DFT results

formula, symmetry, case, lab value, method, remark, result
TaRh, P4/nmm, -, -, r2SCAN meta-GGA, -, energy of formation -0.44 eV per atom
In2Ga3P4Sb, R3m, -0.8% biaxial strain in the (0001) plane, -, r2SCAN meta-GGA, -, lattice constant a 4.050 Å; lattice constant c 50.34 Å; density 4.769 g/cm³; mean distance to the nearest neighbour 2.432 Å; shortest distance from In to its first shell of neighbours 2.514 Å; longest distance from In to its first shell of neighbours 2.561 Å
CdZn₂SeTeS, Cm, -, -, r2SCAN meta-GGA, -, volume 25.4 Å³ per atom
Co₃InN, Pm-3m, -, -, r2SCAN meta-GGA, doubtful, volume 11.2 Å³ per atom
Cs₂Cd₃Zr₂S₈, P-1, -, -, r2SCAN+rVV10, -, energy of formation -1.33 eV per atom
Mg₃Zn₃S₄Te₂, P3m1, -, -, HSE06 hybrid DFT, -, mean electron mass 0.21 electron masses
CsRbPtH2, R3m, -, -, r2SCAN+rVV10, -, volume 29.5 Å³ per atom
SnGe₂Pb₂, Imm2, -, -, r2SCAN meta-GGA, -, energy of formation 0.18 eV per atom
α-Sr2VO4, I4/mmm, +0.8% biaxial strain in the (100) plane, unstrained Sr2VO4 (I4/mmm): volume = 13.22 Å³/atom (diffraction), r2SCAN meta-GGA, -, volume 13.2 Å³ per atom
LiCo₂P₂, I4/mmm, keeping the MgCo₂P₂ lattice, -, HSE06 hybrid DFT, -, calculated band gap 0.00 eV
Sr₂CuO₄, I4/mmm, -, -, MS-PBEl, -, density of states within about 0.2 eV of the Fermi level 0.311 states/eV per atom
Rb₂PdBr₆ (rubidium hexabromopalladate), Fm-3m, keeping the Rb₂PdCl₆ lattice, -, r2SCAN meta-GGA, -, mean distance to the nearest neighbour 2.695 Å; mean distance from the Br site to its first shell of neighbours 2.461 Å
Ni₂PdSn, Cmcm, -, -, MACE-MPA-0 (machine-learned potential), -, lowest optical phonon at the zone centre (negative if imaginary) 63.10 cm⁻¹
Bi₂SSeCl₂, Cm, -, -, HSE06+D3(BJ), -, calculated band gap 2.00 eV
SrRuSn₃, I4mm, -, -, DFT (PBEsol), -, "density of states within about 0.2 eV of the Fermi level 0.708 states/eV per atom; Drude plasma energy (mean over directions) 3.677 eV; Drude plasma energy (in the basal plane) 3.632 eV; Drude plasma energy (along c) 3.767 eV; resistivity times mean free path, ρλ (mean over directions) 15.46 10⁻¹⁶ Ω m²; resistivity times mean free path, ρλ (in the basal plane) 15.02 10⁻¹⁶ Ω m²"
cubic perovskite strontium ferrate(IV), Pm-3m, "biaxially strained by +3% in the (110) plane, cell otherwise fixed", -, DFT (PBEsol), -, lowest optical phonon at the zone centre (negative if imaginary) 126.8 cm⁻¹
ordered Sn₀.₅Ge₀.₅S₂, I-4, -, -, PET-OMAD-S (machine-learned potential), -, elastic constant C44 18.08 GPa; Poisson's ratio (Hill average) 0.242; longitudinal speed of sound in a polycrystal 2.892 km/s; transverse speed of sound in a polycrystal 1.687 km/s; elastic Debye temperature 189.2 K
VAu, Pmma, -, -, PET-OMAD-S (machine-learned potential), -, volume 14.7 Å³ per atom
β1-Cu₃Al, Fm-3m, -0.75% [111] uniaxial strain, -, r2SCAN meta-GGA, -, lowest optical phonon at the zone centre (negative if imaginary) 164.1 cm⁻¹
Ta₂VSiC₄, P3m1, -, -, r2SCAN meta-GGA, -, energy of formation -0.05 eV per atom
InAl₂NAs₂, Imm2, -, -, PET-MAD-S 1.6 (machine-learned potential), -, energy of formation -0.58 eV per atom
Ga₂Al₃Sb₃As₂, Imm2, -, -, DFT (PBEsol), -, lowest optical phonon at the zone centre (negative if imaginary) 50.54 cm⁻¹
CdZnSeTe, R3m, +1.6% equibiaxial strain in (10-10), -, r2SCAN meta-GGA, -, lattice constant a 4.304 Å; lattice constant c 21.53 Å; density 5.463 g/cm³; mean distance to the nearest neighbour 2.565 Å; shortest distance from Se to its first shell of neighbours 2.467 Å; longest distance from Se to its first shell of neighbours 2.678 Å
Zr₄CN₃, R-3m, at p = 9 GPa, -, DFT (PBEsol), -, lowest optical phonon at the zone centre (negative if imaginary) 135.5 cm⁻¹
FrCdCl₃, Pm-3m, shear strain of +1.5% between the [110] and [001] directions, -, HSE06 hybrid DFT, -, calculated smallest direct gap 3.533 eV
BaCdO₂, R-3m, -, -, PBE0, -, calculated band gap 3.63 eV
Ba₃Ca₃Bi₂SbH₃, R32, at p = 8 GPa, -, HSE06 hybrid DFT, -, volume 24.5 Å³ per atom
Pd8Ga, I4/mmm, -, -, PET-MAD-S 1.6 (machine-learned potential), -, lowest optical phonon at the zone centre (negative if imaginary) 101.7 cm⁻¹
Ta₂HfAsP₂, Amm2, -, -, DFT (PBEsol), -, lowest optical phonon at the zone centre (negative if imaginary) 105.4 cm⁻¹; electron-phonon coupling constant λ 0.415; electrons' mean free path at 300 K 3.599 nm
WP2, C2/m, +1.5% biaxial strain in the (100) plane, "unstrained WP2 (Cmc21): band gap = 0 eV (a metal, no gap)", DFT-LDA, -, calculated band gap 0.00 eV
Ag₂ZnSnTe₄, I-4, "biaxially strained by +2.25% in the (001) plane, cell otherwise fixed", -, SOGGA, -, "energy relative to the unstrained cell 9.298 meV/atom; mean in-plane stress, positive in tension 2.089 GPa"
Cu₂Si, P-62m, -, -, DFT (PBEsol), without LO-TO splitting, top optical phonon 336 cm⁻¹